rSCAN predicts that CuAl2-type CrSb2 (↑↓↑↓ spin stacking of (100) planes) has a magnetic moment of 0.00 μB per atom. In the lab, CrSb2 (I4/mcm) shows a saturation moment per atom of 0.4 μB (saturation moment). revTPSS gives Na2FeO3 [Cmc21] (-0.5% biaxial strain in the (001) plane) a magnetic moment of 0.00 μB per atom. revPBE gives AlNiMn [P6_3/mmc] (+2% axial strain in the [1-100] direction) a magnetic moment of 1.09 μB per atom. PBEsol gives Cu2SiO4 [I4_1/amd] (ε = +1.5% along [001], all other strain components zero) a magnetic moment of 0.26 μB per atom. PBE predicts that Pt2VSi3 [Pmc2_1] has a magnetic moment of 0.00 μB per atom. LDA+SOC gives MnAu [Pm-3m] a magnetic moment of 0.00 μB per atom. r2SCAN predicts that VK5O4 [Pmmn] has a magnetic moment of 0.19 μB per atom. PBEsol+U gives Ni3HgCs4F12 [R-3m] a magnetic moment of 0.30 μB per atom. PBEsol gives L21 SnFeRu2 a magnetic moment of 1.03 μB per atom. In experiments on it, the saturation moment per atom is 0.825 μB (Heusler, 77 K, in a field of 7 kOe). PBE gives Cs2CuF6 [Fm-3m] (-3% uniaxial strain along [111]) a magnetic moment of 0.11 μB per atom. PBE gives Co3NiSiPb [P3m1] (-1.5% axial strain in the [0001] direction) a magnetic moment of 0.39 μB per atom. WC predicts that HFeS2 [Pnnm] has a magnetic moment of 0.22 μB per atom. PBEsol predicts that NiCo2Fe [P4/mmm] (+3.6% biaxial strain in (001), no Poisson relaxation) has a magnetic moment of 1.62 μB per atom. LDA predicts that NiPt [P-6m2] (+3.6% uniaxial strain along [0001], other dimensions held) has a magnetic moment of 0.51 μB per atom. In experiments on unstrained NiPt (disordered, Fm-3m), the saturation moment per atom is 0.25 μB (disordered, vibrating sample magnetometer). LDA predicts that hcp Ni [P63/mmc] has a magnetic moment of 0.62 μB per atom. When Ni (fcc, Fm-3m) is measured, the saturation moment per atom is 0.6 μB. PBEsol gives NiWZr [Imma] (ferromagnetic) a magnetic moment of 0.00 μB per atom.